Benchmark for LuCuS2 (Pnma)

Volume
- calculated, r2SCAN+D4: 19.47 Å³/atom
- calculated, GGA-PBE: 20.02 Å³/atom
- calculated, r2SCAN+rVV10: 19.41 Å³/atom
- calculated, r²SCAN: 19.69 Å³/atom
- calculated, HSE: 20.13 Å³/atom
- measured: 20.06 Å³/atom (diffraction)